Q: What does MACE-MPA-0+D3(BJ) (machine-learned potential) give for BaCa$_2$SnO (No. 123)?
A: The C$_{44}$ is 30.14 GPa, the maximum zone-centre phonon frequency ω$_{max}$ of the modelled cell is 265.7 cm^-1, the Poisson's ratio (Voigt–Reuss–Hill average) is 0.239, the longitudinal acoustic velocity (polycrystalline average) is 4.602 km s⁻¹, the polycrystalline transverse sound velocity is 2.693 km s⁻¹ and the Debye temperature from elastic wave velocities is 301.1 K.

Task: estimate the SevenNet-0 (machine-learned potential) result for BaLu$_2$O$_2$ (No. 139).
Answer: C$_{44}$ 12.11 GPa, maximum zone-centre phonon frequency ω$_{max}$ of the modelled cell 433.1 cm^-1, Poisson's ratio (Voigt–Reuss–Hill average) 0.352, longitudinal acoustic velocity (polycrystalline average) 3.061 km s⁻¹, polycrystalline transverse sound velocity 1.464 km s⁻¹ and Debye temperature from elastic wave velocities 169.8 K

Task: estimate the PET-OMat-S (machine-learned potential) result for Nb$_3$TaTiMo$_2$ (No. 166) (2 + 2 superlattice).
Answer: C$_{44}$ 47.56 GPa, Poisson's ratio (Voigt–Reuss–Hill average) 0.415, longitudinal acoustic velocity (polycrystalline average) 4.814 km s⁻¹, polycrystalline transverse sound velocity 1.833 km s⁻¹ and Debye temperature from elastic wave velocities 239.4 K

Task: estimate the PET-OMat-S (machine-learned potential) result for BaMgSbH (No. 129).
Answer: C$_{44}$ 28.31 GPa, maximum zone-centre phonon frequency ω$_{max}$ of the modelled cell 721.1 cm^-1, Poisson's ratio (Voigt–Reuss–Hill average) 0.218, longitudinal acoustic velocity (polycrystalline average) 3.493 km s⁻¹, polycrystalline transverse sound velocity 2.097 km s⁻¹ and Debye temperature from elastic wave velocities 233.2 K

Q: What does SevenNet-0 (machine-learned potential) give for CsScO$_2$ (No. 166)?
A: The C$_{44}$ is 34.24 GPa, the maximum zone-centre phonon frequency ω$_{max}$ of the modelled cell is 504.6 cm^-1, the Poisson's ratio (Voigt–Reuss–Hill average) is 0.277, the longitudinal acoustic velocity (polycrystalline average) is 5.673 km s⁻¹, the polycrystalline transverse sound velocity is 3.149 km s⁻¹ and the Debye temperature from elastic wave velocities is 409.6 K.

Task: estimate the MACE-MPA-0 (machine-learned potential) result for Zn$_2$Cd$_2$SeTe$_3$ (No. 160) (2 + 2 superlattice).
Answer: C$_{44}$ 13.78 GPa, maximum zone-centre phonon frequency ω$_{max}$ of the modelled cell 196.3 cm^-1, Poisson's ratio (Voigt–Reuss–Hill average) 0.323, longitudinal acoustic velocity (polycrystalline average) 3.395 km s⁻¹, polycrystalline transverse sound velocity 1.735 km s⁻¹ and Debye temperature from elastic wave velocities 183.2 K

Task: estimate the MACE-MPA-0 (machine-learned potential) result for Mg$_2$Ag$_3$Hg (No. 164).
Answer: C$_{44}$ 12.80 GPa, maximum zone-centre phonon frequency ω$_{max}$ of the modelled cell 205.9 cm^-1, Poisson's ratio (Voigt–Reuss–Hill average) 0.408, longitudinal acoustic velocity (polycrystalline average) 3.080 km s⁻¹, polycrystalline transverse sound velocity 1.213 km s⁻¹ and Debye temperature from elastic wave velocities 153.8 K

Q: What does PET-OMAD-S (machine-learned potential) give for Ta$_4$Nb$_2$Mo$_3$W$_3$ (No. 166) (1 + 1 superlattice)?
A: The C$_{44}$ is 63.45 GPa, the Poisson's ratio (Voigt–Reuss–Hill average) is 0.356, the longitudinal acoustic velocity (polycrystalline average) is 4.754 km s⁻¹, the polycrystalline transverse sound velocity is 2.247 km s⁻¹ and the Debye temperature from elastic wave velocities is 292.1 K.

Task: estimate the PET-OMat-S (machine-learned potential) result for Cr2Ga (I4/mmm).
Answer: C$_{44}$ 93.97 GPa, maximum zone-centre phonon frequency ω$_{max}$ of the modelled cell 305.1 cm^-1, Poisson's ratio (Voigt–Reuss–Hill average) 0.230, longitudinal acoustic velocity (polycrystalline average) 5.685 km s⁻¹, polycrystalline transverse sound velocity 3.365 km s⁻¹ and Debye temperature from elastic wave velocities 476.9 K

Task: estimate the r²SCAN+D3(BJ) result for vanadium ditelluride (VTe$_2$) (No. 164).
Answer: C$_{44}$ -6.56 GPa and max. atomic spin moment m$_s$ 1.634 μB

Q: What does PET-OMat-S (machine-learned potential) give for CaPdAlSi (R3m)?
A: The C$_{44}$ is 26.49 GPa, the maximum zone-centre phonon frequency ω$_{max}$ of the modelled cell is 336.6 cm^-1, the Poisson's ratio (Voigt–Reuss–Hill average) is 0.289, the longitudinal acoustic velocity (polycrystalline average) is 5.266 km s⁻¹, the polycrystalline transverse sound velocity is 2.869 km s⁻¹ and the Debye temperature from elastic wave velocities is 347.0 K.

Q: What does HSE06+D3(BJ) give for NbS$_2$H (No. 160)?
A: The C$_{44}$ is 23.58 GPa and the Poisson's ratio (Voigt–Reuss–Hill average) is 0.220.

Q: What does SevenNet-l3i5 (machine-learned potential) give for LiNbO3-type magnesium titanate (No. 161)?
A: The C$_{44}$ is 54.06 GPa, the Poisson's ratio (Voigt–Reuss–Hill average) is 0.315, the longitudinal acoustic velocity (polycrystalline average) is 7.976 km s⁻¹, the polycrystalline transverse sound velocity is 4.147 km s⁻¹ and the Debye temperature from elastic wave velocities is 630.3 K.
Measurements on MgTiO3 (R-3) find a Debye temperature of 687 K (from elastic constants, from the density and sound velocities measured by Liebermann). Measurements on MgTiO3 (ilmenite structure, R-3) find a longitudinal speed of sound of 8.38 km/s (polycrystal) and a transverse speed of sound of 4.49 km/s (polycrystal).

Task: estimate the PET-OMat-S (machine-learned potential) result for silver indium selenide (AgInSe$_2$) (No. 166).
Answer: C$_{44}$ 9.72 GPa, Poisson's ratio (Voigt–Reuss–Hill average) 0.373, longitudinal acoustic velocity (polycrystalline average) 3.473 km s⁻¹, polycrystalline transverse sound velocity 1.565 km s⁻¹ and Debye temperature from elastic wave velocities 184.7 K
As measured, AgInSe2 (I-42d) has a transverse speed of sound of 1.51 km/s (by ultrasonic resonance interference, on a polycrystal). As measured, AgInSe2 (chalcopyrite, I-42d) has a Debye temperature of 138 K (single crystal). As measured, AgInSe2 (tetragonal chalcopyrite, I-42d) has a longitudinal speed of sound of 3.296 km/s (ceramic, ultrasonic resonance interference).

Q: What does PET-OMAD-S (machine-learned potential) give for NaAgCdS$_2$ (No. 156)?
A: The C$_{44}$ is 9.87 GPa, the maximum zone-centre phonon frequency ω$_{max}$ of the modelled cell is 239.1 cm^-1, the Poisson's ratio (Voigt–Reuss–Hill average) is 0.325, the longitudinal acoustic velocity (polycrystalline average) is 3.435 km s⁻¹, the polycrystalline transverse sound velocity is 1.747 km s⁻¹ and the Debye temperature from elastic wave velocities is 210.8 K.

Q: What does MACE-MPA-0 (machine-learned potential) give for Y$_3$PTe$_2$ (No. 164)?
A: The C$_{44}$ is 51.16 GPa, the Poisson's ratio (Voigt–Reuss–Hill average) is 0.263, the longitudinal acoustic velocity (polycrystalline average) is 4.527 km s⁻¹, the polycrystalline transverse sound velocity is 2.566 km s⁻¹ and the Debye temperature from elastic wave velocities is 283.4 K.

Q: What does PET-OMat-S (machine-learned potential) give for NaLiPbGeBr$_6$ (No. 146)?
A: The C$_{44}$ is 4.68 GPa, the maximum zone-centre phonon frequency ω$_{max}$ of the modelled cell is 227.8 cm^-1, the Poisson's ratio (Voigt–Reuss–Hill average) is 0.221, the longitudinal acoustic velocity (polycrystalline average) is 1.709 km s⁻¹, the polycrystalline transverse sound velocity is 1.024 km s⁻¹ and the Debye temperature from elastic wave velocities is 105.6 K.

Q: What does MACE-MPA-0 (machine-learned potential) give for zirconium germanate (ZrGeO$_4$) (No. 141)?
A: The C$_{44}$ is 79.39 GPa, the Poisson's ratio (Voigt–Reuss–Hill average) is 0.321, the longitudinal acoustic velocity (polycrystalline average) is 7.503 km s⁻¹, the polycrystalline transverse sound velocity is 3.854 km s⁻¹ and the Debye temperature from elastic wave velocities is 558.0 K.

Task: estimate the MACE-MPA-0 (machine-learned potential) result for LaZrCo2Si2 (P-3m1).
Answer: C$_{44}$ 52.53 GPa, maximum zone-centre phonon frequency ω$_{max}$ of the modelled cell 316.5 cm^-1, Poisson's ratio (Voigt–Reuss–Hill average) 0.282, longitudinal acoustic velocity (polycrystalline average) 5.605 km s⁻¹, polycrystalline transverse sound velocity 3.089 km s⁻¹ and Debye temperature from elastic wave velocities 391.1 K

Task: estimate the MACE-MPA-0 (machine-learned potential) result for MnCu$_4$ZnIn$_2$ (No. 123) (remark: doubtful: it relaxed to a cell whose proportions differ from the given one's by over 8%).
Answer: C$_{44}$ 56.18 GPa, maximum zone-centre phonon frequency ω$_{max}$ of the modelled cell 191.4 cm^-1, Poisson's ratio (Voigt–Reuss–Hill average) 0.378, longitudinal acoustic velocity (polycrystalline average) 4.113 km s⁻¹, polycrystalline transverse sound velocity 1.822 km s⁻¹ and Debye temperature from elastic wave velocities 247.7 K

Q: What does SevenNet-l3i5 (machine-learned potential) give for CePt4 (I4/mmm)?
A: The C$_{44}$ is 30.28 GPa, the maximum zone-centre phonon frequency ω$_{max}$ of the modelled cell is 185.2 cm^-1, the Poisson's ratio (Voigt–Reuss–Hill average) is 0.418, the longitudinal acoustic velocity (polycrystalline average) is 3.585 km s⁻¹, the polycrystalline transverse sound velocity is 1.343 km s⁻¹ and the Debye temperature from elastic wave velocities is 170.1 K.

Q: What does MACE-MPA-0 (machine-learned potential) give for YCoBi2 (P4/nmm, tetragonal)?
A: The C$_{44}$ is 16.70 GPa, the maximum zone-centre phonon frequency ω$_{max}$ of the modelled cell is 159.6 cm^-1, the Poisson's ratio (Voigt–Reuss–Hill average) is 0.317, the longitudinal acoustic velocity (polycrystalline average) is 3.221 km s⁻¹, the polycrystalline transverse sound velocity is 1.666 km s⁻¹ and the Debye temperature from elastic wave velocities is 192.9 K.

Q: What does MACE-MPA-0 (machine-learned potential) give for Ta2Cu3Ni3 (P-6m2)?
A: The C$_{44}$ is 55.41 GPa, the maximum zone-centre phonon frequency ω$_{max}$ of the modelled cell is 217.0 cm^-1, the Poisson's ratio (Voigt–Reuss–Hill average) is 0.345, the longitudinal acoustic velocity (polycrystalline average) is 4.612 km s⁻¹, the polycrystalline transverse sound velocity is 2.243 km s⁻¹ and the Debye temperature from elastic wave velocities is 320.3 K.

Task: estimate the PET-OMat-S (machine-learned potential) result for ScTiGa (P4/nmm).
Answer: C$_{44}$ 39.15 GPa, maximum zone-centre phonon frequency ω$_{max}$ of the modelled cell 258.5 cm^-1 and Poisson's ratio (Voigt–Reuss–Hill average) 0.325